DFT results

Crystal & Space group & Case & Theory & Remark & Result & experimental value \\
\hline
Zn3Bi2 & Pn-3m & - & SevenNet-0 (machine-learned potential) & - & formation energy 0.24 eV/atom & - \\
AuSbTe2 & R3m & - & PET-OMat-S (machine-learned potential) & - & volume 35.4 Å³/atom & - \\
InAlSn2O6 & R3 & biaxial ε_∥ = -0.5%, (0001) plane & PBEsol & - & volume 12.3 Å³/atom & - \\
zinc-blende GaP & F-43m & +1% biaxial strain in the (110) plane & PW91 & - & lowest optical phonon at the zone centre (negative if imaginary) 343.4 cm⁻¹ & - \\
1T-titanium diselenide & - & biaxial ε_∥ = -1%, (0001) plane & PBE+D3(BJ) & - & volume 20.2 Å³/atom & unstrained TiSe2 (P-3m1): volume = 21.80 Å³/atom (diffraction) \\
CaPd2Ge2 & I4/mmm & - & PBEsol & - & computed band gap 0.00 eV & band gap = 0 eV (a metal, no gap) \\
Co2PdGe & Fm-3m & - & PBEsol & - & lowest optical phonon at the zone centre (negative if imaginary) 151.3 cm⁻¹ & - \\
GaBNAs & P3m1 & - & rev-vdW-DF2 & - & density of states within about 0.2 eV of the Fermi level 0.232 states/eV per atom; mean Fermi velocity 9.743 10⁵ m/s & - \\
Li6PAs & P-6m2 & biaxial ε_∥ = +3%, (10-10) plane & PBE & - & lattice constant c 7.933 Å; density 1.874 g/cm³; mean distance to the nearest neighbour 2.543 Å; shortest distance from As to its first shell of neighbours 2.490 Å; longest distance from As to its first shell of neighbours 2.891 Å; strain normal to the (10-10) plane -0.763 % & - \\
Ge2BiSbSe5 & R3m & - & vdW-DF-cx & - & volume 26.8 Å³/atom & - \\
SnZn2O3 & Cm & - & PBEsol & - & mean distance from the Sn site to its 4 nearest neighbours 2.400 Å & - \\
TaMo & Cmmm & - & SevenNet-l3i5 (machine-learned potential) & - & bulk modulus 228 GPa & - \\
SnTi2CGe2 & P3m1 & - & rev-vdW-DF2 & - & volume 19.0 Å³/atom & - \\
strontium magnesium fluoride & R-3m & - & PBEsol & - & hole mass (harmonic mean over directions) 3.255 m_e; elastic constant C11 94.03 GPa; elastic constant C12 88.59 GPa; elastic constant C13 70.05 GPa; elastic constant C33 139.8 GPa & - \\
Ge6Si5C & P3m1 & pressure: 10 GPa & PBE & - & density of states within about 0.4 eV of the Fermi level 0.105 states/eV per atom & - \\
Al2NP & P3m1 & +1% biaxial strain parallel to (0001), zero out-of-plane strain & PBEsol & - & energy relative to the unstrained cell 2.360 meV/atom; mean in-plane stress, positive in tension 2.558 GPa & - \\
Y2Ga3Al3N8 & Pm & with the lattice vectors of In2Ga3Al3N8 & PBEsol & - & hole mass (harmonic mean over directions) 0.743 m_e & - \\
GaAl2As3 & P3m1 & uniaxial strain ∥ [1-100]: +0.8% & MS2 & - & computed smallest direct gap 1.499 eV & - \\
cuprite (copper(I) oxide) & - & - & PBEsol & - & Poisson's ratio (Hill average) 0.480; longitudinal speed of sound in a polycrystal 4.679 km/s; transverse speed of sound in a polycrystal 0.918 km/s; elastic Debye temperature 134.5 K & Poisson's ratio = 0.455 (Cu2O type, Hill average from single-crystal elastic constants, ultrasonic pulse), longitudinal speed of sound = 4.5 km/s (single crystal), Debye temperature = 181 K (from elastic constants) \\
Zn2HgSeTe2 & I-4m2 & - & r2SCAN & - & elastic constant C33 67.56 GPa; elastic constant C44 28.21 GPa; Poisson's ratio (Hill average) 0.315; longitudinal speed of sound in a polycrystal 3.486 km/s; transverse speed of sound in a polycrystal 1.812 km/s; elastic Debye temperature 197.5 K & - \\
Ge2Sn3O10 & Cmmm & - & PBE & - & formation energy -1.57 eV/atom & - \\
Cr4TiVC4 & C2/m & - & PBE & - & formation energy -0.32 eV/atom & - \\
wurtzite ZnSe & P63mc & - & PBE+D3(BJ) & - & computed smallest direct gap 1.361 eV & band gap = 2.83 eV (wurtzite, 300 K) \\
GeTeO4 & Cmmm & - & PBEsol & - & hole mass (harmonic mean over directions) 0.554 m_e & - \\
rutile ruthenium(IV) oxide & - & - & PBEsol & - & density of states at the Fermi level 0.571 states/eV per atom & - \\
SnSi2Ge3 & I-4m2 & - & GFN1-xTB (tight binding) & - & energy relative to the C222 order 13.55 meV/atom & - \\
KYCu2O4 & Amm2 & - & TPSS & doubtful & largest spin moment on one atom 0.248 μB & - \\
PbMgSSe & R3m & - & PBEsol & - & density 6.210 g/cm³; mean distance to the nearest neighbour 2.760 Å; lattice constant a 3.984 Å; lattice constant c 20.00 Å; mean distance from the Mg site to its 6 nearest neighbours 2.709 Å & - \\
MgZnO2 & P3m1 & -3% biaxial strain in the (10-10) plane, other dimensions held & r²SCAN+D4 & - & computed smallest direct gap 3.336 eV & MgZnO2 (alloy, P63mc): band gap = 4.5 eV (film) \\
BaPtZnGa & R3m & - & PBEsol & - & formation energy -0.57 eV/atom & - \\
Hg2Ga & P-62m & - & SevenNet-l3i5 (machine-learned potential) & - & elastic constant C11 28.58 GPa; elastic constant C12 31.24 GPa; elastic constant C13 24.55 GPa; elastic constant C33 22.37 GPa; elastic constant C44 -0.64 GPa & - \\
W2SSe3 & C2/m & +1% biaxial strain in the (100) plane & GFN1-xTB (tight binding) & - & energy relative to the unstrained cell 2.363 meV/atom; mean in-plane stress, positive in tension 2.030 GPa & - \\